C9H5O5Re (P-1): theory against experiment

### Volume
| source | value | notes |
|---|---|---|
| r²SCAN+rVV10 | 11.53 Å³/atom | calculated |
| lab | 12.25 Å³/atom | 183 K, diffraction |